Computed values

| Formula | Space group | System | Method | Remark | Result | expt. |
|---|---|---|---|---|---|---|
| In2AlNSb2 | I-4m2, No. 119 | (001) biaxial strain, ε = -2% | DFT (PBEsol) | - | ε⊥ (normal to the (001) plane) 3.466 % | - |
| ordered Si0.5Ge0.5 | P21/m, No. 11 | (001) biaxial strain, ε = -2% | MACE-MPA-0 (machine-learned potential) | without LO-TO splitting | highest Γ-point phonon frequency 428 cm^-1 | Si0.5Ge0.5 (diamond-type random alloy, Fd-3m): highest zone-centre phonon 490 cm⁻¹ (film, 300 K, Raman scattering) |
| CdGa2Se4 | P1 | - | DFT (PBEsol) | - | cell volume per atom 25.1 A^3/atom | CdGa2Se4 (I-4): volume 25.28 Å³/atom (diffraction) |
| fluorite-type SiO2 | Fm-3m | - | DFT (PBEsol) | without LO-TO splitting | highest Γ-point phonon frequency 608 cm^-1 | SiO2 (rutile (stishovite), P42/mnm): highest zone-centre phonon 967 cm⁻¹ (Raman scattering) |
| Ca3BN3 | P4/mmm, No. 123 | under uniaxial strain of +1.5% in the [100] direction | DFT (PBEsol) | doubtful | directional harmonic mean hole mass ⟨1/mh*⟩⁻¹ 0.618 m_e | - |
| Pb2ZrTiO6 | Pmm2 | +1.5% biaxial strain in the (010) plane | GW (G0W0@PBE) | - | computed minimum direct band gap 3.591 eV | - |
| fcc Co | - | - | optB86b-vdW | - | cell volume per atom 10.6 A^3/atom | volume 11.13 Å³/atom (291 K, diffraction) |
| ordered Hf0.5Ti0.5Ge | Cmmm, No. 65 | under uniaxial strain of -1.5% in the [010] direction | DFT (PBE) | - | cell volume per atom 17.5 A^3/atom | - |
| ordered In0.5Al0.5 | Pm-3m, No. 221 | using the InSn cell parameters | PBEsol+SOC | - | density of states N(E) averaged over approximately EF ± 0.2 eV 0.510 states/eV per atom; mean Fermi velocity ⟨vF⟩ 12.99 10⁵ m/s | - |
| PbVO3 | P4mm, No. 99 | (001) biaxial strain, ε = +2.25% | DFT (r2SCAN) | - | lattice constant a 3.876 Å; lattice parameter c 4.498 Å; ρ_calc 7.522 g/cm^3; average nearest-neighbour interatomic distance 1.948 Å; minimum first-shell coordination distance d_min of O 1.656 Å; first-shell O bond distance (max.) 2.005 Å | unstrained PbVO3 (P4mm): a = 3.8, c = 4.67 Å (293 K, diffraction) |
| Ti3Ni3GeSi2 | P-62m | at 12 GPa | SCAN | - | density of states N(E) averaged over approximately EF ± 0.2 eV 0.527 states/eV per atom | - |
| ordered Al0.75In0.25P | Amm2, No. 38 | +2.25% uniaxial deformation along [100], cell otherwise fixed | DFT (PBE) | - | lowest zone-center optical phonon frequency (negative if imaginary) 70.07 cm^-1; ⟨ε∞⟩ 8.860 | - |